{"compound": "Li7CdMn6Se7Br7", "space_group": "P3", "method": "r²SCAN+U+rVV10", "bulk modulus [GPa]": 34}
{"compound": "palladium aluminum oxide (Pd2Al3O7)", "space_group": "C2/m, monoclinic", "method": "DFT (r2SCAN)", "remark": "the magnetic order is undecided", "net magnetic moment μ [μ_B/atom]": 0.0}
{"compound": "KAsTeO6", "space_group": "P312, trigonal", "method": "r²SCAN+rVV10", "crystal density [g/cm^3]": 4.34, "decomposition energy ΔEd (compound minus competing phases) [meV per atom]": -60, "cohesive energy Ec [eV atom⁻¹]": 4.08}
{"compound": "yttrium rhodium tungsten oxide (YRhWO6)", "space_group": "Pna2_1, orthorhombic", "method": "DFT (r2SCAN)", "crystal density [g/cm^3]": 7.42, "decomposition energy ΔEd (compound minus competing phases) [meV per atom]": 4, "cohesive energy Ec [eV atom⁻¹]": 6.27}
{"compound": "Mn2NF", "space_group": "Cmmm, orthorhombic", "method": "DFT (r2SCAN)", "crystal density [g/cm^3]": 5.05, "decomposition energy ΔEd (compound minus competing phases) [meV per atom]": 114, "cohesive energy Ec [eV atom⁻¹]": 4.37, "D(EF) [per eV per atom]": 0.25}
{"compound": "lanthanum titanium oxide (LaTiO3)", "space_group": "R-3c, rhombohedral", "method": "r²SCAN+U", "crystal density [g/cm^3]": 6.22, "decomposition energy ΔEd (compound minus competing phases) [meV per atom]": 11}
{"compound": "zirconium nitride (Zr7N8)", "space_group": "Cmcm, orthorhombic", "system": "(001) surface", "method": "DFT (r2SCAN)", "surface formation energy [J/m2]": 1.5}
{"compound": "Co2Rh3", "space_group": "P-3m1", "system": "(01-12) surface", "method": "DFT (r2SCAN)", "vacuum work function [eV]": 4.9}
{"compound": "ScTaO3S", "space_group": "Pmmm, orthorhombic", "method": "r²SCAN+rVV10", "mean atomic volume [Å^3/atom]": 14}
{"compound": "SmAlSF4", "space_group": "P-1", "method": "r²SCAN+rVV10", "crystal density [g/cm^3]": 4.66, "decomposition energy ΔEd (compound minus competing phases) [meV per atom]": 132}
{"compound": "yttrium zinc ruthenium oxide (Y2ZnRuO6)", "space_group": "P2_1/c, monoclinic", "method": "hybrid DFT (HSE06)", "mean atomic volume [Å^3/atom]": 11}
{"compound": "Pa2GeS", "space_group": "I41/amd", "method": "DFT (r2SCAN)", "modulus of rigidity (G) [GPa]": 61, "E-modulus [GPa]": 157}
{"compound": "intermetallic ZrAuGa", "space_group": "F-43m, cubic", "method": "DFT (r2SCAN)", "net magnetic moment μ [μ_B/atom]": 0.0}
{"compound": "K5Ag6TbCu2F32", "space_group": "C2, monoclinic", "method": "hybrid DFT (HSE06)", "remark": "4f moments left out", "net magnetic moment μ [μ_B/atom]": 0.0}
{"compound": "MgAlPO", "space_group": "P2", "method": "r²SCAN+rVV10", "mean atomic volume [Å^3/atom]": 15}
{"compound": "CsNi3Ag5", "space_group": "P3", "method": "DFT (r2SCAN)", "remark": "the magnetic order is undecided", "highest magnetic moment on any atom [μ_B]": 0.90, "magnetization [T]": 0.12, "absolute value of the spin polarization at EF [%]": 40, "lowest energy among non-FM spin configurations, referenced to FM [meV per magnetic atom]": 0.0}
{"compound": "magnesium hafnium nitride (Mg4HfN4)", "space_group": "Pbam, orthorhombic", "method": "DFT (r2SCAN)", "crystal density [g/cm^3]": 4.91, "decomposition energy ΔEd (compound minus competing phases) [meV per atom]": 292, "cohesive energy Ec [eV atom⁻¹]": 4.56}
{"compound": "Li2PO3F", "space_group": "R-3, rhombohedral", "method": "DFT (r2SCAN)", "net magnetic moment μ [μ_B/atom]": 0.0}
{"compound": "Y2C3Te", "space_group": "C2/m, monoclinic", "system": "no spin", "method": "r²SCAN+rVV10", "mean atomic volume [Å^3/atom]": 19}
{"compound": "W3Ru3Cd", "space_group": "Pm", "method": "DFT (r2SCAN)", "mean atomic volume [Å^3/atom]": 16}
{"compound": "CaCu2MnTc4O12", "space_group": "Immm, orthorhombic", "method": "r²SCAN+U", "heat of formation [eV atom⁻¹]": -1.8}
{"compound": "Be(SCN)2", "space_group": "C2, monoclinic", "method": "r²SCAN+rVV10", "net magnetic moment μ [μ_B/atom]": 0.0}
{"compound": "alpha-Be3N2", "method": "hybrid DFT (HSE06)", "calculated bandgap energy [eV]": 4.6, "experiment": "Be3N2 (Ia-3): band gap 3.8 eV (film, ellipsometry)"}
{"compound": "calcium mercury oxide (Ca6HgO8)", "space_group": "Fm-3m, cubic", "method": "DFT (r2SCAN)", "modulus of rigidity (G) [GPa]": 64, "E-modulus [GPa]": 158}